At the DFT-PBE level, HfZr₃O₈ in Amm2 (pressure: 15 GPa) shows a volume of 10.6 Å³ per atom. At the DFT-PBEsol level, SnSi₂Ge₃ in Imm2 (-1% uniaxial deformation along [010]) shows a volume of 23.2 Å³ per atom. According to Buckingham (force field), rutile TiO2 in P42/mnm (+1% biaxial strain in the (001) plane) has a volume of 10.3 Å³ per atom. In experiments on unstrained TiO2 (P42/mnm), the volume is 10.41 Å³/atom (diffraction). At the PET-MAD-S 1.6 (machine-learned potential) level, HfTi7Si8 in Pm shows a volume of 15.1 Å³ per atom. At the PET-OMAD-S (machine-learned potential) level, Cd₆S₃Se₂Te in P31m (-3% uniaxial deformation along [11̄00]) shows a volume of 27.0 Å³ per atom. At the MACE-MPA-0 (machine-learned potential) level, Zr4Ni4GeSi3 in Pm shows a volume of 15.3 Å³ per atom. According to DFT (LDA), CaNb2O6 in Pbcn (+0.75% biaxial strain in the (001) plane) has a volume of 12.1 Å³ per atom. In experiments on unstrained CaNb2O6 (Pbcn), the volume is 12.41 Å³/atom (diffraction). At the GFN1-xTB (tight binding) level, B₈N₇As in Fmm2 shows a volume of 9.8 Å³ per atom. At the EAM (force field) level, TaW₆ in Fmmm (-1% isotropic strain within the (010) plane) shows a volume of 15.9 Å³ per atom. According to DFT-PBE, ZnHg₃S₄ in Cm has a volume of 25.3 Å³ per atom. According to PET-OMat-S (machine-learned potential), Ir2PtNiGe4 in Pm has a volume of 15.7 Å³ per atom. At the PET-OMat-S (machine-learned potential) level, Ta3Co8Al in R3m shows a volume of 12.4 Å³ per atom.